Computed values

With PBE0, we obtain for α-Al2O3 an Eg^PBE0 of 8.91 eV. When Al2O3 (R-3c) is measured, the band gap is 8.8 eV. Calculations on the rubidium magnesium indium fluoride RbMgInF6 (space group F-43m) with PBE0 yield an Eg^PBE0 of 8.40 eV.